AlBN2 (P3m1), at 6 GPa by rev-vdW-DF2 → calculated smallest direct gap 1.252 eV
barium titanate (BaTiO3) (No. 99), on the lattice of PbTiO3 by GW (G₀W₀@PBEsol) → calculated smallest direct gap 4.554 eV; vs observed: unstrained BaTiO3 (P4mm): smallest direct gap 3.05 eV (298 K, optical absorption)
ordered MoS1.25Se0.75 (No. 156) by optB88-vdW → calculated smallest direct gap 1.238 eV
monoclinic zirconia (No. 14), -4.5% biaxial strain in the (001) plane by GGA-PBE → calculated smallest direct gap 4.136 eV; vs observed: unstrained ZrO2 (monoclinic, P21/c): smallest direct gap 5.3 eV (electron energy loss spectroscopy)
AgGaSeTe (No. 9), -1.2% biaxial strain in the (001) plane by GLLB-SC → calculated smallest direct gap 0.916 eV
sodium orthoantimonate (Na3SbO4) (No. 218), -1% biaxial strain in the (111) plane by GGA-PBEsol → calculated smallest direct gap 2.244 eV
Zr3Si3N8 (No. 174) by HSE06@PBE → calculated smallest direct gap 3.351 eV
rock-salt KCl (Fm-3m) by HSE06@PBE → calculated smallest direct gap 6.327 eV; vs observed: band gap 8.5 eV (NaCl type)
CdAlS2Cl (No. 10) by HSE06@PBE → calculated smallest direct gap 2.465 eV
SiCl3 (No. 12), +4.5% shear strain between [010] and [100] by HSE06@PBE → calculated smallest direct gap 6.199 eV
ordered Hf0.25Ti0.75O2 (No. 65), +0.75% uniaxial strain along [010] by GGA-PBEsol → calculated smallest direct gap 2.071 eV
cubic perovskite barium zirconate, started as P4mm by HSE06@PBE → calculated smallest direct gap 5.305 eV; vs observed: smallest direct gap 4.89 eV (cubic perovskite, UV-visible transmittance)
Mg2Sb2O5 (No. 164), on the lattice of Mn2Sb2O5 by rev-vdW-DF2 → calculated smallest direct gap 1.580 eV
ordered Ge0.3Si0.7 (No. 8), +3% shear strain between [001] and [010] by PBE0@PBE → calculated smallest direct gap 2.068 eV
mercurous bromide (HgBr) (No. 139) by LDA (VWN) → calculated smallest direct gap 2.440 eV
cadmium metastannate (CdSnO3) (No. 62), +0.75% uniaxial strain along [010] by GGA-PBE → calculated smallest direct gap 0.632 eV; vs observed: unstrained CdSnO3 (Pnma): band gap 3.0 eV (powder)